{"formula": "ScGe2SbTe5", "sg": "P3m1", "xc": "LDA", "calculated largest gap near EF [eV]": 0.423, "calculated energy gap between occupied and unoccupied states [eV]": 0.423}
{"formula": "MgNa2C2O6", "sg": "R-3", "case": "Cl-on-O substitution (ClO), site fraction 1/24", "xc": "r²SCAN", "calculated largest gap near EF [eV]": 2.431, "calculated energy gap between occupied and unoccupied states [eV]": 2.431}
{"formula": "AgP2BiSe6", "case": "neutral P-on-Se antisite (3-fold site) in a sheet, 30-atom cell", "xc": "GGA-PBE", "calculated largest gap near EF [eV]": 1.120, "calculated energy gap between occupied and unoccupied states [eV]": 0.000}
{"formula": "Ga3Al2P3As2", "sg": "Cm", "case": "Si substituting for As (next to 3 Al and 1 Ga), 1 in 6", "xc": "RPBE+D3", "calculated largest gap near EF [eV]": 1.414, "calculated energy gap between occupied and unoccupied states [eV]": 0.000}
{"formula": "Si5Ge3", "sg": "P-43m", "xc": "PBEsol0", "calculated largest gap near EF [eV]": 1.659, "calculated energy gap between occupied and unoccupied states [eV]": 1.659}
{"formula": "magnesium metagermanate", "sg": "Cm", "xc": "HSE06@PBE", "calculated largest gap near EF [eV]": 2.004, "calculated energy gap between occupied and unoccupied states [eV]": 2.004, "experiment": "MgGeO3 (Pbca): optical gap 5.68 eV (polycrystal, 295 K, diffuse reflectance)"}
{"formula": "Zn6S5Se", "sg": "P3m1", "case": "neutral S monovacancy (VS) (site 3 of 5), 36-atom simulation cell", "xc": "GGA-PBEsol", "calculated largest gap near EF [eV]": 1.243, "calculated energy gap between occupied and unoccupied states [eV]": 1.243}
{"formula": "HfSi3O8", "sg": "C2/m", "xc": "GGA-PBEsol", "calculated largest gap near EF [eV]": 3.387, "calculated energy gap between occupied and unoccupied states [eV]": 3.387}
{"formula": "Ga4TeSe2S", "sg": "P3m1", "xc": "HSE06@PBE", "calculated largest gap near EF [eV]": 1.077, "calculated energy gap between occupied and unoccupied states [eV]": 1.077}
{"formula": "3R-molybdenum diselenide", "case": "ε_biaxial = -0.75%, strain plane (0001)", "xc": "GFN1-xTB (tight binding)", "calculated largest gap near EF [eV]": 1.055, "calculated energy gap between occupied and unoccupied states [eV]": 1.055, "experiment": "MoSe2 (3-layer polytype, R3m): optical gap 1.4 eV (nanostructure, 2 layers, 4 K, photoluminescence)"}
{"formula": "InSc2N3", "sg": "I4/mmm", "xc": "AM05", "calculated largest gap near EF [eV]": 0.484, "calculated energy gap between occupied and unoccupied states [eV]": 0.484}
{"formula": "Lu4S5O", "sg": "C2", "case": "As-on-S substitution (AsS) (site 3 of 3), 5% As doping", "xc": "GGA-PBEsol", "calculated largest gap near EF [eV]": 1.175, "calculated energy gap between occupied and unoccupied states [eV]": 0.478}